## gallium monoarsenide (GaAs)
PBE+D3 results
cell volume per atom: 23.3 Å^3/atom
experiment: volume = 22.59 Å³/atom (diffraction)

## ordered In$_{0.75}$Ga$_{0.25}$N (#115)
PET-OMAD-S (machine-learned potential) results
cell volume per atom: 14.4 Å^3/atom

## Na4BrF3 (Pm-3m)
PET-OMAD-S (machine-learned potential) results
cell volume per atom: 17.2 Å^3/atom

## ordered In$_{0.5}$Ga$_{0.5}$N (#160), under uniaxial strain of +3% in the [0001] direction
GFN1-xTB (tight binding) results
cell volume per atom: 15.1 Å^3/atom

## zinc-blende ZnSe (F-43m)
PBEsol results
cell volume per atom: 22.3 Å^3/atom
experiment: volume = 22.55 Å³/atom (diffraction)

## layered perovskite distrontium titanate
PBEsol results
cell volume per atom: 13.5 Å^3/atom
experiment: volume = 13.58 Å³/atom (diffraction)

## zinc-blende ZnS (F-43m), at 1.5 GPa
r2SCAN+D3(BJ) results
cell volume per atom: 18.8 Å^3/atom
experiment: ZnS (F-43m) at ambient pressure: volume = 19.84 Å³/atom (diffraction)

## perovskite CMgNi$_3$, under 3 GPa pressure
PBE results
cell volume per atom: 11.0 Å^3/atom

## rosiaite-type lead metaantimonate, under 12 GPa pressure
PET-OMat-S (machine-learned potential) results
cell volume per atom: 13.6 Å^3/atom
experiment: PbSb2O6 (P-31m) at ambient pressure: volume = 14.49 Å³/atom (diffraction)

## germanium oxide (GeO$_2$) (#225)
revPBE+D3(BJ) results
cell volume per atom: 9.2 Å^3/atom
experiment: GeO2 (P42/mnm): volume = 9.22 Å³/atom (diffraction)

## InGaSbP3 (P3m1)
PBEsol results
cell volume per atom: 24.2 Å^3/atom

## Mg3ZnO4 (P4/mmm), -0.8% biaxial strain in the (001) plane
PW91 results
cell volume per atom: 9.8 Å^3/atom

## Li2AuIn (F-43m)
PBEsol results
cell volume per atom: 16.6 Å^3/atom
experiment: volume = 16.90 Å³/atom (diffraction)

## C$_2$Ta (#191)
LDA results
cell volume per atom: 8.8 Å^3/atom

## fluorite-type PtAl2 (Fm-3m), at 1.5 GPa
LDA results
cell volume per atom: 16.6 Å^3/atom
experiment: PtAl2 (Fm-3m) at ambient pressure: volume = 17.20 Å³/atom (diffraction)

## zircon-type yttrium orthoarsenate (#141)
PBE results
cell volume per atom: 13.6 Å^3/atom
experiment: volume = 12.40 Å³/atom (diffraction)